Crystal	Symmetry	System	Theory	Remark	net magnetization [μB per atom]	experimental value
ErTi3N4	#194	-	PBEsol	-	0.30	-
orthorhombic Cu$_{2}$PtCo$_{3}$	No. 38	cell parameters taken from Co$_{3}$NiCu$_{2}$	r2SCAN	-	1.01	-
tetragonal Au$_{6}$GdSi$_{2}$	No. 123	-	PBEsol+SOC	-	0.77	-
tetragonal Ni$_{7}$Fe$_{2}$Mn$_{5}$	No. 123	-	HSE06	-	2.39	-
Mn4Ru8SbAs3	Pm-3m	-	PBEsol	-	0.99	-
orthorhombic CrPSiO	No. 26	-	PBEsol	not the ground state	1.09	-
cubic FeNi	No. 221	-	HSE06	-	2.06	Fe0.5Ni0.5 (alloy, Fm-3m): saturation moment per atom 1.65 μB (magnetisation)
tetragonal CoRu$_{3}$MoTi$_{3}$	No. 99	under biaxial strain of +3% in the (100) plane	PBEsol	-	0.18	-
trigonal CrRbSe$_{2}$O$_{8}$	No. 147	magnetic ordering: 120° spiral	PBEsol	-	0.00	-
CoCu3	Cmcm	spins parallel	PBEsol	doubtful	0.36	-
rhombohedral CrAs$_{2}$Se$_{6}$	No. 146	cell parameters taken from CrP$_{2}$Se$_{6}$	rev-vdW-DF2	-	0.24	-
Mn3Pt	Pm-3n	-	WC	not the ground state	0.39	-
tetragonal PdPt$_{2}$Co	No. 123	↑↓↑↓ spin order	WC	-	0.00	-
trigonal Mn$_{2}$TiSe$_{6}$	No. 164	under 4 GPa pressure	HSE06	-	0.68	-
L12 Ni3Pt	Pm-3m	-	PBEsol	-	0.59	saturation moment per atom 0.38 μB (Cu3Au type (L1_2), ordered, annealed, ordered; extrapolated to 0 K)
orthorhombic GaFe$_{3}$N	No. 63	-	LDA (VWN)	-	0.97	-